crystal; symmetry; case; experiment; theory; remark; result
L12 TiPt3; Pm-3m; -; a = 3.898 Å (L1_2, 298 K); r2SCAN; -; "a 3.921 Å; mass per unit volume 17.44 g/cm^3; average nearest-neighbor distance 2.772 Å; min. Ti–1NN distance 2.772 Å; largest Ti–ligand distance in the first coordination shell 2.772 Å"
Cl6InTl2Y; R3; -; -; PBEsol; -; elastic Debye temperature θ_D 100.3 K
CaRuAs; P-6m2; -; -; PBEsol+DMFT; -; "largest long-lived d-shell local moment in the paramagnetic state 0.172 μB; maximum instantaneous local moment of a d shell 1.444 μB; quasi-particle mass in units of the bare band mass 1.176"
AgAlAu2; Immm; -; -; PBEsol; -; atomic volume 16.4 Å3/atom
AsIn4P2Sb; P-4m2; -; -; PET-OMat-S (machine-learned potential); -; atomic volume 29.6 Å3/atom
CdH5Rb3; I4/mcm; +2.4% biaxial strain parallel to (001), zero out-of-plane strain; -; LDA; -; theoretical E_g^dir 2.903 eV
ordered Ga0.75Al0.25P; Pmm2; -; -; r2SCAN; -; ΔH_f -0.58 eV atom⁻¹
Ta2TiMoP4; Pmm2; -; -; rMS-RPBEl; -; density of states N(E) averaged over approximately E_F ± 0.2 eV 0.229 states/eV per atom
Au2Mg3Sc3; P-62m; -; -; HSE06; -; ΔH_f -0.47 eV atom⁻¹
InTa3; P4/mmm; -; -; PBEsol; -; "density of states N(E) averaged over approximately E_F ± 0.2 eV 0.556 states/eV per atom; average band velocity magnitude at E_F 3.682 10⁵ m/s; polycrystalline shear modulus in the Voigt-Reuss-Hill approximation 80.21 GPa; modulus of elasticity (Hill average) 207.8 GPa; C11 255.1 GPa; C12 151.8 GPa"
CuLaMgP2; Cm; -; -; RS-DDH+SOC; -; theoretical energy gap 0.98 eV
AuClIK; R3m; -; -; optPBE-vdW; doubtful: it relaxed to a cell whose proportions differ from the given one's by over 8%; atomic volume 44.4 Å3/atom
FeMn3Ni2; P4/mmm; -; -; r2SCAN; -; "density of states N(E) averaged over approximately E_F ± 0.2 eV 0.431 states/eV per atom; spin polarization near the Fermi level -33.17 %; largest on-site spin moment 3.775 μB"
AsSc4Se3; Cmmm; -; -; PBEsol; -; ΔH_f -1.65 eV atom⁻¹
Al3Ca2GaTe8; Pm; -; -; r2SCAN; -; "minimum optical phonon frequency ω_min at the Γ point (imaginary modes negative) 29.21 cm⁻¹; mean electronic dielectric constant ε_∞ 7.296; static refractive index n(0) averaged over directions 2.701"
Hf2SeS; Imma; -; -; rVV10; -; density of states N(E) averaged over approximately E_F ± 0.2 eV 0.389 states/eV per atom
GaAlSb2; R3m; -; -; HSE06; doubtful: it includes the strain energy of another functional's geometry; ΔH_f -0.26 eV atom⁻¹
AlHRbSb; R3m; -; -; PBEsol; -; atomic volume 26.8 Å3/atom
AlI4Na; I-4; -; -; PBEsol; -; electron band mass 0.40 m_0
AsP2S3Sc6; C2/m; -; -; PBEsol; -; ΔH_f -1.81 eV atom⁻¹
AgBa2O6Sb; I4/m; -; -; PBEsol; -; atomic volume 14.4 Å3/atom
RuNiAl2; Cmmm; -; -; PBEsol; -; "minimum optical phonon frequency ω_min at the Γ point (imaginary modes negative) 167.7 cm⁻¹; EPC constant λ 0.104; mean free path of electrons at 300 K 30.32 nm"
Al5Ni4Pt; P4/mmm; -; -; PBEsol; -; "C33 219.9 GPa; C44 112.2 GPa; VRH Poisson's ratio 0.352"
NRuTa; P4/nmm; -; -; PBEsol; -; "resistivity–mean free path product in the basal plane 6.648 10⁻¹⁶ Ω m²; ρλ along the c-axis 24.65 10⁻¹⁶ Ω m²; VRH Poisson's ratio 0.278; polycrystalline longitudinal sound velocity 6.242 km/s; transverse sound velocity v_t of the polycrystalline aggregate 3.460 km/s; elastic Debye temperature θ_D 504.4 K"
LaPtSn; P-6m2; -3.6% biaxial strain parallel to (11-20), zero out-of-plane strain; -; r²SCAN+rVV10; -; "density of states N(E) averaged over approximately E_F ± 0.2 eV 0.412 states/eV per atom; average band velocity magnitude at E_F 4.918 10⁵ m/s; strain energy per atom 43.00 meV/atom; average in-plane stress (σ_xx + σ_yy)/2 (tensile > 0) -8.452 GPa"
ST12 Si; -; -; Si (Fd-3m): volume = 20.02 Å³/atom (298 K, diffraction); r2SCAN; -; atomic volume 18.4 Å3/atom
AlTi; Fd-3m; -; -; MS2; -; "density of states N(E) averaged over approximately E_F ± 0.2 eV 0.897 states/eV per atom; average band velocity magnitude at E_F 3.287 10⁵ m/s; spin polarization near the Fermi level -24.64 %; largest on-site spin moment 0.860 μB"
rhombohedral KNbO3; -; -; highest zone-centre phonon = 600 cm⁻¹ (A1(TO) frequency); r2SCAN; without LO-TO splitting; top zone-centre optical mode 591 cm⁻¹
BiGaGe2Se5; Cm; fixed Ge2BiSbSe5 cell; -; PBEsol; -; theoretical E_g^dir 0.752 eV
MgTlO6I; P312; at 12 GPa; -; MACE-MPA-0 (machine-learned potential); without LO-TO splitting; top zone-centre optical mode 698 cm⁻¹
LaGe2NbO8; I-4; -; -; PET-MAD-S 1.6+D3(BJ) (machine-learned potential); -; bulk elastic modulus 185 GPa
Co2AuSi2; P4/mbm; -; -; r2SCAN; -; density of states N(E) averaged over approximately E_F ± 0.2 eV 0.313 states/eV per atom